First-principles data

Calculations on β-zirconium diantimonide with r2SCAN meta-GGA yield an average volume per atom of 24.3 Å³/atom. Experimentally, ZrSb2 (Pnnm) has a volume of 24.13 Å³/atom (diffraction).

With DFT (PBE), we obtain for OsSrCs2O6 [Fm-3m] an average volume per atom of 17.4 Å³/atom.

With r2SCAN+rVV10, we obtain for AuCuCs2Br6 [P42/mnm] an average volume per atom of 31.4 Å³/atom.

Calculations on PH3Cl2 [R3m] with r2SCAN+D4 yield an average volume per atom of 16.4 Å³/atom.